DFT results

Formula	Space group	System	expt.	Theory	Remark	Result
Ti4AlSi3	Pm	-2.4% biaxial strain in the (010) plane, other dimensions held	-	LDA	-	DOS within ~0.2 eV of EF 0.507 states/eV per atom
ZrCoAuIn	P4mm	-	-	PBEsol	-	DOS within ~0.2 eV of EF 0.634 states/eV per atom; average band velocity magnitude at EF 3.547 10⁵ m/s
FeWS3Se	P3m1	-	-	LDA	-	DOS within ~0.2 eV of EF 0.521 states/eV per atom; spin polarization around the Fermi energy -41.60 %; largest on-site spin moment 1.454 μB
Ag2FeGeTe4	I-42m	-	-	PBEsol	not the ground state	DOS within ~0.2 eV of EF 0.794 states/eV per atom; spin polarization around the Fermi energy -32.61 %; largest on-site spin moment 2.737 μB
La2BiScO6	P4/mmm	-	-	PBEsol	doubtful	DOS within ~0.2 eV of EF 0.554 states/eV per atom
Fe3Ge	Pm-3m	-	ordered moment 2.2 μB (for Fe, by magnetisation measurements)	LDA	-	DOS within ~0.2 eV of EF 0.958 states/eV per atom; spin polarization around the Fermi energy -51.34 %; largest on-site spin moment 2.015 μB
CrFeHgZn	P4mm	-	-	RPBE	not the ground state; doubtful: it relaxed to a cell whose proportions differ from the given one's by over 8%	DOS within ~0.2 eV of EF 0.610 states/eV per atom; average band velocity magnitude at EF 3.091 10⁵ m/s; spin polarization around the Fermi energy -35.98 %; largest on-site spin moment 3.467 μB
fcc Pd	-	-	-	WC	-	DOS within ~0.2 eV of EF 2.139 states/eV per atom; average band velocity magnitude at EF 2.956 10⁵ m/s
RuNiSi4	R-3m	-	-	WC	-	DOS within ~0.2 eV of EF 0.345 states/eV per atom
WIrO4	Cmmm	-0.8% uniaxial strain parallel to [010]	-	optB88-vdW	-	DOS within ~0.2 eV of EF 0.300 states/eV per atom; E_strain 0.973 meV/atom; axial stress under uniaxial loading (tensile positive) -3.013 GPa
YSi2	P6/mmm	-	-	LDA+SOC	-	DOS within ~0.2 eV of EF 0.579 states/eV per atom; average band velocity magnitude at EF 6.959 10⁵ m/s
HfCoNiSi2	I-4m2	-	-	PBEsol	-	DOS within ~0.2 eV of EF 0.690 states/eV per atom; spin polarization around the Fermi energy 6.04 %; largest on-site spin moment 0.305 μB
PbSiSe3	R3m	-	-	r2SCAN	-	DOS within ~0.2 eV of EF 0.194 states/eV per atom
Ti3Co3Ge2Si	P-6	(10-10) biaxial strain, ε = -0.75%	-	PBEsol	-	DOS within ~0.2 eV of EF 0.782 states/eV per atom; E_strain 1.918 meV/atom; mean in-plane stress σ∥ (positive = tensile) -2.548 GPa
Al	Fm-3m	at 1.5 gigapascals	-	r2SCAN+D4	-	DOS within ~0.2 eV of EF 0.337 states/eV per atom; average band velocity magnitude at EF 15.45 10⁵ m/s
rock-salt LaP	Fm-3m	-	-	LDA	doubtful	DOS within ~0.2 eV of EF 0.133 states/eV per atom
Au3Cu3Sn2	Amm2	-	-	r2SCAN+D3(BJ)	-	DOS within ~0.2 eV of EF 0.252 states/eV per atom
GeSn2C2	R3m	-	-	rVV10	-	DOS within ~0.2 eV of EF 0.128 states/eV per atom
α-Ti	P63/mmc	+1.5% uniaxial strain along [1-100], other dimensions held	-	r2SCAN	-	DOS within ~0.2 eV of EF 0.925 states/eV per atom; E_strain 2.265 meV/atom; axial stress under uniaxial loading (tensile positive) 2.791 GPa
HfNb3N4	R-3m	-	-	PBE	-	DOS within ~0.2 eV of EF 0.398 states/eV per atom
beta′-NbRu	-	-	-	vdW-DF-C09	doubtful: the average over energy may be far from the value at the Fermi level itself, and can even change the other way	DOS within ~0.2 eV of EF 1.165 states/eV per atom
MoSnS4	Cmmm	-	-	PBEsol	-	DOS within ~0.2 eV of EF 0.514 states/eV per atom
Ag2CuSn	Pmn2_1	(001) biaxial strain, ε = -1.5%	-	r2SCAN	-	DOS within ~0.2 eV of EF 0.253 states/eV per atom; E_strain 2.864 meV/atom; mean in-plane stress σ∥ (positive = tensile) -1.685 GPa
MoReSe4	P-6m2	keeping the MoReS4 lattice	-	vdW-DF	-	DOS within ~0.2 eV of EF 0.450 states/eV per atom
ReTe2	P-3m1	-	-	PBEsol	-	DOS within ~0.2 eV of EF 0.722 states/eV per atom; average band velocity magnitude at EF 3.235 10⁵ m/s; spin polarization around the Fermi energy 53.70 %; largest on-site spin moment 1.176 μB
rock-salt TiN	Fm-3m	-	shear modulus 176.2 GPa, Young's modulus 440 GPa, C11 625 GPa (cubic), C12 165 GPa (cubic)	PBE	-	DOS within ~0.2 eV of EF 0.426 states/eV per atom; average band velocity magnitude at EF 6.999 10⁵ m/s; modulus of rigidity (Hill average) 185.8 GPa; Young's modulus E in the Hill approximation 455.3 GPa; C11 572.6 GPa; C12 127.3 GPa
VTaCSi	R3m	-2% uniaxial strain parallel to [0001]	-	LDA	-	DOS within ~0.2 eV of EF 0.821 states/eV per atom; average band velocity magnitude at EF 3.720 10⁵ m/s; E_strain 2.533 meV/atom; axial stress under uniaxial loading (tensile positive) -3.321 GPa
Sn3Bi2	P-3m1	keeping the Pb3Bi2 lattice	-	RPBE	doubtful	DOS within ~0.2 eV of EF 0.448 states/eV per atom
MgSnSeTe	P-6m2	at 0.5 gigapascals	-	LDA	-	DOS within ~0.2 eV of EF 0.532 states/eV per atom
CoPdGe2	Pmn2_1	-1.5% uniaxial strain parallel to [100]	-	LDA	-	DOS within ~0.2 eV of EF 0.391 states/eV per atom; E_strain 0.757 meV/atom; axial stress under uniaxial loading (tensile positive) -0.920 GPa
Zr2HfCN2	I4/mmm	keeping the Ti2HfCN2 lattice	-	SCAN	-	DOS within ~0.2 eV of EF 0.220 states/eV per atom
B2 TiAu	Pm-3m	-	-	r2SCAN	-	DOS within ~0.2 eV of EF 0.771 states/eV per atom; average band velocity magnitude at EF 3.681 10⁵ m/s; spin polarization around the Fermi energy 19.28 %; modulus of rigidity (Hill average) 23.56 GPa; Young's modulus E in the Hill approximation 67.10 GPa; C11 148.2 GPa